First-principles data

Task: estimate the PET-MAD-S 1.6+D3(BJ) (machine-learned potential) result for IGZO (InGaZnO4) (R3m) (+2.4% uniaxial strain along [11-20]).
Answer: volume per atom 11.6 Å^3/atom

Q: What does GGA-PBEsol give for MgZnO2 (P-4m2)?
A: The lattice parameter a is 3.238 angstrom, the lattice constant c is 9.039 angstrom, the crystal density is 4.265 g cm⁻³, the nearest-neighbor distance averaged over all atoms is 1.971 angstrom, the minimum first-shell coordination distance d_min of Mg is 1.967 angstrom and the maximum distance from Mg to its first-shell neighbors is 1.982 angstrom.

Task: estimate the r²SCAN result for MgZn4S5 (R3m) (+3% biaxial strain in the (0001) plane).
Answer: lowest q = 0 optical phonon frequency ν_opt (minus sign if imaginary) 46.71 cm-1, average ε_∞ 5.069 and orientationally averaged refractive index in the long-wavelength limit 2.252

Q: What does LDA give for YFe5 (P6/mmm)?
A: The volume per atom is 13.0 Å^3/atom.
As measured, YFe5 (P6/mmm) has a volume of 13.90 Å³/atom (diffraction).

Q: What does PBE0@PBE give for LiTaO3 (R-3c)?
A: The calculated minimum direct band gap is 5.856 eV.
In the lab, LiTaO3 (R3c) shows a smallest direct gap of 4.9 eV (298 K).

Task: estimate the MACE-MPA-0 (machine-learned potential) result for InGa2AlO6 (R3).
Answer: B_0 186 GPa

Q: What does PET-OMat-S (machine-learned potential) give for Sc2InAlN4 (R-3m)?
A: The isotropic shear modulus μ (Hill approximation) is 108.3 GPa, the E_VRH is 274.2 GPa, the stiffness matrix element C11 is 369.4 GPa, the stiffness matrix element C12 is 130.6 GPa, the stiffness matrix element C13 is 88.80 GPa and the stiffness matrix element C33 is 400.8 GPa.

Task: estimate the GGA-PBE result for CsCdClI2 (Pmmm) (+0.5% biaxial strain in the (010) plane) (remark: doubtful).
Answer: directionally averaged hole effective mass (harmonic mean) 0.639 m₀

Task: estimate the SevenNet-0 (machine-learned potential) result for LaLuAl2O6 (P-3m1).
Answer: volume per atom 12.5 Å^3/atom

Task: estimate the GGA-PBE result for a freestanding sheet of PbZnSe2 (+1.5% biaxial strain in its plane) (remark: without LO-TO splitting).
Answer: maximum zone-center phonon frequency (no LO-TO splitting) 222 cm-1

Task: estimate the r²SCAN result for BaSrZrTiO6 (P4/nmm).
Answer: electron band mass 0.65 m₀

Q: What does r²SCAN give for NiRu (R-3m)?
A: The ΔH_f is 0.20 eV/atom.

Task: estimate the HSE06@PBE result for cubic magnesium germanide (at 1.5 GPa).
Answer: calculated band gap E_g 0.52 eV
In experiments on Mg2Ge (antifluorite, Fm-3m) at ambient pressure, the band gap is 0.54 eV (298 K, indirect).

Task: estimate the GGA-PBEsol result for Sr2Mn2O5 (Pbam) (spins alternating (100) planes).
Answer: maximum spin magnetic moment on a single atom 3.217 Bohr magnetons and energy difference ΔE with respect to the ferromagnetically initialised state -59.20 meV per Mn atom
In the lab, Sr2Mn2O5 (Pbam) shows an ordered moment of 3.44 μB (for Mn, at 20 K, by neutron diffraction, on a powder).

Task: estimate the PET-OMat-S (machine-learned potential) result for Cd6S3Se2Te (Cm).
Answer: ΔH_f -0.59 eV/atom

Task: estimate the GGA-PBEsol result for zinc oxide (ZnO) (remark: without LO-TO splitting).
Answer: maximum zone-center phonon frequency (no LO-TO splitting) 531 cm-1
Experiment gives it a highest zone-centre phonon of 552 cm⁻¹ (the silent B1 mode, at 10 K, by inelastic neutron scattering, on a single crystal).

Task: estimate the GGA-PBE result for K4Na4SiGe3As8 (C2) (-3.6% biaxial strain in the (001) plane).
Answer: maximum distance from As to its first-shell neighbors 2.500 angstrom and out-of-plane strain ε_⊥ for the (001) orientation 3.930 %

Task: estimate the HSE06@PBE result for a freestanding sheet of Sn2SSe3 (remark: doubtful).
Answer: ionization potential (IP) 6.57 eV

Task: estimate the PET-OMAD-S (machine-learned potential) result for Sc6FeSb2 (P-62m).
Answer: volume per atom 21.0 Å^3/atom
Measurements on Sc6FeSb2 (P-62m) find a volume of 21.81 Å³/atom (diffraction).

Q: What does rigid-ion Morse (force field) give for Ba3ZrSn2O9 (Cmmm) (-1.5% biaxial strain in the (001) plane)?
A: The E(ε) − E(0) is 7.116 meV/atom and the average in-plane normal stress (+ tensile, − compressive) is -5.499 GPa.

Q: What does GGA-PBE give for Mn3IrN (P-4m2) (-1.6% uniaxial strain along [100])?
A: The volume per atom is 11.4 Å^3/atom.
Measurements on unstrained Mn3IrN (Pm-3m) find a volume of 11.98 Å³/atom (diffraction).

Q: What does PET-OMat-S (machine-learned potential) give for NiIn2SnO6 (P-6m2) (+3.6% biaxial strain in the (0001) plane)?
A: The volume per atom is 13.5 Å^3/atom.

Task: estimate the HSE06@PBE result for spinel zirconium(IV) nitride.
Answer: calculated band gap E_g 1.76 eV
As measured, Zr3N4 (phase not stated) has a band gap of 2.2 eV (approximate value).

Task: estimate the GGA-PBEsol result for TaNb4C5 (C2/m) (-3% uniaxial strain along [010]).
Answer: average DOS within approximately ±0.2 eV of the Fermi level 0.341 states/eV per atom, E(ε) − E(0) 15.55 meV/atom and uniaxial stress σ (positive in tension) -15.65 GPa

Q: What does GGA-PBEsol give for CaPbO2 (Pmma) (remark: without LO-TO splitting)?
A: The maximum zone-center phonon frequency (no LO-TO splitting) is 326 cm-1.

Q: What does PET-MAD-S 1.6 (machine-learned potential) give for Ge9Si (I-4m2)?
A: The volume per atom is 22.6 Å^3/atom.

Task: estimate the PET-OMAD-S (machine-learned potential) result for CsKAgSbCl6 (F-43m).
Answer: ΔH_f -1.29 eV/atom

Task: estimate the PET-OMat-S (machine-learned potential) result for Ge2V2Te5 (P-3m1).
Answer: B_0 26 GPa

Q: What does GGA-PBE give for W3Ag (Pm-3m)?
A: The ΔH_f is 0.53 eV/atom.

Q: What does GW (G0W0@PBE) give for Sb2STe2 (R3m) (at 1.5 GPa) (remark: doubtful: the step to a band edge, which was taken from another method's bands, may not hold here)?
A: The calculated band gap E_g is 0.38 eV.

Task: estimate the GGA-PBEsol result for hafnium silicate (HfSiO4) (F-43m).
Answer: low-frequency dielectric constant 3.8
In experiments on HfSiO4 (I41/amd), the static permittivity is 9.71 (powder, LCR meter at 1 MHz).

Q: What does r2SCAN+D3(BJ) give for PAsO4 (Pnma) (-3% biaxial strain in the (100) plane) (remark: doubtful)?
A: The directionally averaged hole effective mass (harmonic mean) is 3.441 m₀ and the E(ε) − E(0) is 12.65 meV/atom.